Compound, Space group, Method, Remark, Atomic volume [Å³/atom], lab value
monoclinic GeP, C2/m, BLYP, it relaxed far from the starting structure, 41.3, "volume 20.75 Å³/atom (90 K, diffraction)"
ZrSiS, P4/nmm, MS2, -, 16.9, volume 16.95 Å³/atom (diffraction)
TmFeO3, Pnma, HSE06+D3, -, 10.7, volume 11.10 Å³/atom (diffraction)
Ag8SnSe6, Pmn21, SCAN, it relaxed far from the starting structure, 23.0, volume 22.80 Å³/atom (diffraction)
Ni3TeO6, R3, PBE+U, -, 10.9, "volume 10.37 Å³/atom (292 K, diffraction)"
tetragonal FeSe, -, r²SCAN+D3, -, 21.1, "volume 19.65 Å³/atom (293 K, diffraction)"
ZrSiO4, I41/amd, DFT-PBEsol, -, 10.9, volume 10.90 Å³/atom (diffraction)
MnGa4, Im-3m, DFT-r2SCAN, -, 17.3, -
2H-GaS, -, AM05, it relaxed far from the starting structure, 30.2, volume 21.57 Å³/atom (diffraction)
wurtzite CuH, -, optB88-vdW, -, 8.2, volume 8.36 Å³/atom (diffraction)
α-Bi2O3, P21/c, r²SCAN+rVV10, -, 16.3, volume 16.47 Å³/atom (diffraction)
defect chalcopyrite ZnGa2Se4, -, BEEF-vdW, -, 25.5, -
gamma-CuTi-type ZrAg, -, r²SCANh, -, 20.0, volume 19.85 Å³/atom (diffraction)
ScCu2, I4/mmm, revTPSS, -, 14.6, -
CdSb, Pbca, DFT-r2SCAN, -, 29.4, volume 28.46 Å³/atom (diffraction)
sapphire (Al2O3), -, HSE06+D3, -, 8.3, "volume 8.47 Å³/atom (300 K, diffraction)"